[DFT-PBE] hexagonal PtLi₂ (P6₃/mmc, no. 194): volumetric mass density = 8.280 g cm⁻³, average distance from each atom to its closest neighbor = 2.527 Å, lattice parameter along the a axis = 4.332 Å, c-axis length = 5.158 Å, Li-site bond distance averaged over the first neighbor shell = 2.731 Å
[DFT-PBE] BiPb2TaO6 (Amm2): volumetric mass density = 8.281 g cm⁻³, average distance from each atom to its closest neighbor = 2.072 Å, lattice parameter along the a axis = 8.084 Å, b lattice parameter = 6.390 Å, c-axis length = 6.989 Å, mean bond length between the Bi site and its 6 nearest neighbours = 2.394 Å
[DFT-PBE] orthorhombic ordered Nb₀.₂₅Ta₀.₇₅Ge (Pmmm, no. 47): volumetric mass density = 11.30 g cm⁻³, average distance from each atom to its closest neighbor = 2.663 Å, lattice parameter along the a axis = 3.539 Å, b lattice parameter = 4.831 Å, c-axis length = 7.963 Å, mean bond length between the Ge site and its 4 nearest neighbours = 2.664 Å
[DFT-PBE] monoclinic Al₂Ga₂NP₃ (Cm, no. 8): volumetric mass density = 3.478 g cm⁻³, average distance from each atom to its closest neighbor = 2.128 Å, lattice parameter along the a axis = 10.38 Å, b lattice parameter = 7.433 Å, c-axis length = 7.435 Å, lattice angle β of the conventional cell = 90.13 degrees
[PBE+D3(BJ)] TaReS4 (P-6m2): volumetric mass density = 7.664 g cm⁻³, average distance from each atom to its closest neighbor = 2.425 Å, lattice parameter along the a axis = 3.262 Å, c-axis length = 11.65 Å, mean bond length between the Ta site and its 6 nearest neighbours = 2.457 Å
[DFT-PBEsol] tetragonal Sn₂PbBaO₆ (P4/mmm, no. 123): volumetric mass density = 8.183 g cm⁻³, average distance from each atom to its closest neighbor = 2.213 Å, lattice parameter along the a axis = 4.099 Å, c-axis length = 8.189 Å, mean bond length between the Sn site and its 6 nearest neighbours = 2.049 Å
[DFT-PBE] hexagonal Co₂Pd (P-6m2, no. 187): volumetric mass density = 9.869 g cm⁻³, average distance from each atom to its closest neighbor = 2.518 Å, lattice parameter along the a axis = 2.638 Å, c-axis length = 25.04 Å, mean bond length between the Pd site and its 12 nearest neighbours = 2.649 Å
[DFT-PBEsol] HfTiNb2O8 (I-42m): volumetric mass density = 7.172 g cm⁻³, average distance from each atom to its closest neighbor = 1.962 Å, lattice parameter along the a axis = 4.953 Å, c-axis length = 10.20 Å, mean bond length between the Nb site and its 4 nearest neighbours = 2.007 Å
[DFT-PBEsol] Ni (remark: doubtful): volumetric mass density = 9.384 g cm⁻³ [experimental value: density = 8.9 g/cm³ (fcc, 298 K)]
[DFT-PBEsol] YAlO3 (Pnma): volumetric mass density = 5.373 g cm⁻³, average distance from each atom to its closest neighbor = 1.970 Å, lattice parameter along the a axis = 5.329 Å, b lattice parameter = 7.364 Å, c-axis length = 5.162 Å, shortest interatomic distance involving Al = 1.899 Å [experimental value: density = 5.37 g/cm³ (298 K, Ce-activated), a = 5.329, b = 7.37, c = 5.178 Å (single crystal, single-crystal X-ray diffraction, on the paper's own axes)]
[DFT-PBE] orthorhombic ordered In₀.₅Ga₀.₅P (Pmc2₁, no. 26): volumetric mass density = 4.351 g cm⁻³, average distance from each atom to its closest neighbor = 2.433 Å, lattice parameter along the a axis = 4.032 Å, b lattice parameter = 7.018 Å, c-axis length = 6.649 Å, mean bond length between the P site and its 4 nearest neighbours = 2.483 Å
[DFT-PBEsol] orthorhombic AgVLu (Fmm2, no. 42): volumetric mass density = 9.714 g cm⁻³, average distance from each atom to its closest neighbor = 2.827 Å, lattice parameter along the a axis = 4.500 Å, b lattice parameter = 4.505 Å, mean bond length between the Ag site and its 14 nearest neighbours = 3.119 Å
[PBE+D3(BJ)] 1T-PtSe2 (P-3m1): volumetric mass density = 9.881 g cm⁻³, average distance from each atom to its closest neighbor = 2.526 Å, lattice parameter along the a axis = 3.772 Å, c-axis length = 4.814 Å, mean bond length between the Pt site and its 6 nearest neighbours = 2.526 Å [experimental value: density = 9.53 g/cm³, a = 3.728, c = 5.081 Å (Cd(OH)2 type, 293 K, X-ray powder diffraction)]
[DFT-PBE] rhombohedral MgGeSn₂O₆ (R3, no. 146): volumetric mass density = 5.628 g cm⁻³, average distance from each atom to its closest neighbor = 2.095 Å, lattice parameter along the a axis = 5.452 Å, c-axis length = 14.79 Å
[DFT-PBEsol] cubic NaS (F-43m, no. 216): volumetric mass density = 1.498 g cm⁻³, average distance from each atom to its closest neighbor = 2.706 Å, lattice parameter along the a axis = 6.249 Å, shortest interatomic distance involving Na = 2.706 Å [experimental value: NaS (α, Na2O2 type, P-62m): density = 2.01 g/cm³]
[DFT-PBEsol] In2GaYN4 (P3m1): volumetric mass density = 6.132 g cm⁻³, average distance from each atom to its closest neighbor = 2.092 Å, lattice parameter along the a axis = 3.506 Å, c-axis length = 22.60 Å, mean bond length between the Y site and its 4 nearest neighbours = 2.200 Å